Calculated properties

| crystal | space group | system | theory | remark | result |
|---|---|---|---|---|---|
| MoCsTeO$_{6}$ | Imma | - | GGA-PBE | - | atomic volume 16 A^3/atom |
| MoAlO$_{4}$ | P$\bar{4}$2$_{1}$m | - | r2SCAN+U | - | atomic volume 10 A^3/atom |
| Au$_{15}$Mn$_{2}$Cs$_{2}$ | R$\bar{3}$m | - | r²SCAN | - | site magnetic moment (max.) 4.42 μ_B; J$_{s}$ 0.00 T; unsigned degree of spin polarisation at E$_{F}$ 0.0 %; ferromagnetic stabilization energy relative to the lowest competing magnetic order -66 meV per magnetic atom |
| CuSc$_{4}$Te$_{2}$ | I4/mcm | - | GGA-PBE | - | net spin moment 0.0 μ_B/atom |
| NiFe2S4 | Imma | - | r²SCAN | - | net spin moment 0.3 μ_B/atom |
| Lu2(SO4)3 | C2 | - | r2SCAN+rVV10 | - | calculated energy gap 6.0 eV |
| CuIrCe | Pnma | - | r²SCAN | - | net spin moment 0.0 μ_B/atom |
| Th$_{2}$IBrCl$_{6}$ | C2 | start: HSE06 | G0W0 from HSE06 | - | smallest direct quasiparticle gap from G0W0 on top of HSE06 5.80 eV; excess of the smallest direct quasiparticle bandgap over the fundamental one in one-shot GW from HSE06 0.20 eV |
| Co$_{2}$Fe$_{2}$TiSc | Imm2 | - | GGA-PBE | - | site magnetic moment (max.) 1.95 μ_B; J$_{s}$ 0.66 T; unsigned degree of spin polarisation at E$_{F}$ 39 %; ferromagnetic stabilization energy relative to the lowest competing magnetic order 55 meV per magnetic atom |
| half-Heusler PtHfGe | - | - | GGA-PBE | - | atomic volume 20 A^3/atom |
| InNaRb$_{2}$Br$_{6}$ | Fm$\bar{3}$m | - | r2SCAN+rVV10 | - | formation energy from the elements -1.6 eV per atom |
| OsAlSr$_{2}$O$_{6}$ | Fm$\bar{3}$m | - | r²SCAN | - | formation energy from the elements -2.6 eV per atom |
| potassium tetrafluoroferrate(III) (KFeF$_{4}$) | P$\bar{6}$m2 | - | r2SCAN+U | - | calculated energy gap 4.3 eV |
| FeMnF$_{6}$ | C2/c | - | a study of an altermagnet's splitting in HSE06 (with r2SCAN+U's k-mesh correction) | from a coarse k-mesh | average altermagnetic spin splitting (HSE06) 0.110 eV |
| TcCrSr$_{2}$O$_{6}$ | C2/m | - | r2SCAN+U | - | atomic volume 12 A^3/atom |
| Ni$_{3}$MgB$_{2}$ | P6$_{2}$22 | - | r²SCAN | - | mismatch between the occupied parts of the Ni d band and the copper d band 0.44 eV |
| Cs2TiCl4 | Cmcm | - | r²SCAN | - | formation energy from the elements -2.1 eV per atom |
| sodium tetrachlorogallate (NaGaCl$_{4}$) | P2$_{1}$2$_{1}$2$_{1}$ | - | r2SCAN+rVV10 | - | net spin moment 0.0 μ_B/atom |
| MgCoO2 | C2/c | - | r2SCAN+U | - | largest altermagnetic splitting between spin-up and spin-down bands 0.37 eV; average altermagnetic (AM) splitting of opposite-spin bands 0.070 eV; altermagnetic (AM) stabilisation energy ΔE = min(E$_{non}$-AM) − min(E$_{AM}$) 33.3 meV per magnetic atom |
| LuTiO3 | R3c | - | r²SCAN | - | net spin moment 0.0 μ_B/atom |
| cesium dichloroiodate (CsICl$_{2}$) | R$\bar{3}$m | - | DD-r2SCANH with spin-orbit coupling | - | minimum direct energy gap less the fundamental gap with the dielectric-dependent hybrid DD-r²SCANH 0.23 eV |
| CaSeHBr | P6$_{3}$mc | - | G0W0 from r2SCAN, before the exciton | - | calculated fundamental gap from G0W0 without electron–hole interaction 5.78 eV |
| AlRh$_{3}$Fe$_{8}$ | Pm | - | r²SCAN | - | atomic volume 13 A^3/atom |
| PtTl$_{2}$BrCl$_{3}$ | Amm2 | - | r2SCAN+rVV10 | - | crystallographic density D$_{x}$ 6.18 g/cm^3; E$_{compound}$ − E$_{competing}$ phases 44 meV/atom; E$_{coh}$ per atom 3.22 eV per atom |
| Cs2PtAt6 | Fm-3m | - | HSE | - | calculated minimum direct band gap 0.48 eV |
| FeMnZnF$_{6}$ | P4$_{2}$nm | - | a study of an altermagnet's splitting in HSE06 (with r2SCAN+U's k-mesh correction) | - | average altermagnetic spin splitting (HSE06) 0.013 eV |
| Ru$_{2}$Lu | Fd$\bar{3}$m | - | r²SCAN | - | bulk elastic modulus 190 GPa |
| Sc$_{4}$GdKS$_{6}$ | P$\bar{3}$m1 | - | r²SCAN | - | formation energy from the elements -2.1 eV per atom |
| UTlF$_{6}$ | R$\bar{3}$m | - | r²SCAN | - | formation energy from the elements -3.4 eV per atom |
| Lu$_{2}$LiPS$_{2}$ | P$\bar{3}$m1 | - | r2SCAN+rVV10 | - | net spin moment 0.0 μ_B/atom |
| RhMn$_{2}$ | I4/mmm | - | r²SCAN | - | crystallographic density D$_{x}$ 8.30 g/cm^3; E$_{compound}$ − E$_{competing}$ phases 22 meV/atom; E$_{coh}$ per atom 4.33 eV per atom; DOS at the Fermi level 0.35 per eV per atom |
| FeNaO$_{3}$ | R$\bar{3}$ | pH: 7 | a Pourbaix diagram (r2SCAN, with tabulated energies of ions and oxides) | - | aqueous decomposition free energy ΔG$_{pbx}$ at 1.23 V and pH 7 0.17 eV per atom; proportion of atoms other than O and H forming aqueous or gaseous species at 1.23 V and pH 7 50 %; volume of oxygen-bearing solid decomposition products relative to the original volume at 1.23 V and pH 7 0.5 |